Calculated properties

* Pd (Fm-3m): DFT (PBE) volume 15 Å³/atom [observed: volume 14.71 Å³/atom (diffraction)]
* zinc-blende aluminum phosphide (F-43m): WC volume 20 Å³/atom